When tetragonal BaMgZrSe4 (#125) (+1.6% biaxial strain parallel to (001)) is calculated with PET-OMat-S (machine-learned potential), the energy relative to the unstrained cell is 2.370 meV/atom and the mean in-plane stress, positive in tension is 0.695 GPa.
When chalcostibite CuSbS2 (Pnma) (+3% uniaxial strain along [100]) is calculated with r²SCAN (remark: without LO-TO splitting), the top optical phonon is 335 cm-1. Measurements on CuSbS2 (orthorhombic chalcostibite, Pnma) find a highest zone-centre phonon of 332 cm⁻¹ (film, Raman spectroscopy).
We ran HISS+SOC on NbGe2 (I4/mmm) (on the lattice of VGe2) and found that its theoretical band gap is 0.00 eV. Experimentally, unstrained NbGe2 (P6222) has a band gap of 0 eV (a metal, no gap).
We ran LDA on AlB2-type MgB2 (P6/mmm) and found that its density of states within about 0.4 eV of the Fermi level is 0.225 states/eV per atom, its Drude plasma energy (mean over directions) is 7.199 eV, its Drude plasma energy (in the basal plane) is 7.321 eV, its Drude plasma energy (along c) is 6.950 eV, its resistivity times mean free path, ρλ (mean over directions) is 8.761 10⁻¹⁶ Ω m² and its resistivity times mean free path, ρλ (in the basal plane) is 8.169 10⁻¹⁶ Ω m². As measured, it has a plasma energy of 6.3 eV (roughly, along c, from the spectral weight below 1.7 eV, at room temperature, by ellipsometry and reflectivity, on a single crystal) and a plasma energy of 6.3 eV (in the basal plane, 295 K, ellipsometry and reflectivity).
We ran vdW-DF-cx on Ga3PAs2 (I-4m2) (+2.4% biaxial strain in the (001) plane) and found that its energy relative to the unstrained cell is 8.998 meV/atom and its mean in-plane stress, positive in tension is 2.569 GPa.
When orthorhombic LuIn2S4 (#74) is calculated with PET-MAD-S 1.6 (machine-learned potential), the bulk modulus is 60 GPa.
We ran HSEsol on orthorhombic TeO2 (#43) (-1% [010] uniaxial strain) and found that its theoretical smallest direct gap is 5.278 eV. In the lab, unstrained TeO2 (alpha-TeO2 (paratellurite), P41212) shows a smallest direct gap of 3.79 eV (powder, diffuse reflectance spectroscopy).
When rhombohedral B7P2Bi3Sb2 (#160) is calculated with r²SCAN (remark: without LO-TO splitting), the top optical phonon is 748 cm-1.